First-principles data

1. ordered Na₀.₅Li₀.₅AlO₂ in C2/m, shear strain of +1.2% between the [001] and [010] directions: HSE06@PBE (remark: doubtful: the step to a band edge, which was taken from another method's bands, may not hold here) theoretical bandgap energy 7.44 eV
2. ordered Si₀.₇₅Sn₀.₂₅ in P4̄m2: PBEsol (remark: doubtful: the gap is so narrow that the bands may be crossed or inverted) theoretical bandgap energy 0.14 eV
3. BC8 Si, under an applied pressure of 1.5 GPa: r2SCAN theoretical bandgap energy 0.00 eV; vs observed: Si (BC8, Ia-3) at ambient pressure: band gap = 0.03 eV (direct)
4. MnNiCl₄ (manganese nickel chloride) in Cmmm, shear strain of +0.75% between the [001] and [010] directions: HSE06 theoretical bandgap energy 2.75 eV
5. cubic CaZrO₃ in Pm3̄m, under an applied pressure of 1.5 GPa: r2SCAN theoretical bandgap energy 3.90 eV
6. Ba2SnTiO6 in P4/mmm, started as Pmmm: HSE06 theoretical bandgap energy 3.16 eV
7. Hf2 O8 Si1 Zr1 in Cm, under an applied pressure of 2.5 GPa: HSE06@PBE theoretical bandgap energy 5.44 eV
8. ordered Hf₀.₂₅Zr₀.₇₅O₂ in Pmm2, under biaxial strain of +0.5% in the (010) plane: r2SCAN theoretical bandgap energy 4.72 eV
9. CuAlSiSe4 in I-4: rSCAN theoretical bandgap energy 2.05 eV
10. α-Si₃N₄, (101̄0)-plane biaxial strain: -1.5%, cell clamped out of plane: HSE06@PBE theoretical bandgap energy 6.06 eV; vs observed: unstrained Si3N4 (P31c): optical gap = 5.6 eV (powder, diffuse reflectance edge)
11. FeGa₁₃ intermetallic in C2/m: r2SCAN theoretical bandgap energy 0.00 eV
12. ordered Al₀.₇₅In₀.₂₅P in P4̄3m: GW (G0W0 from PBEsol) theoretical bandgap energy 2.26 eV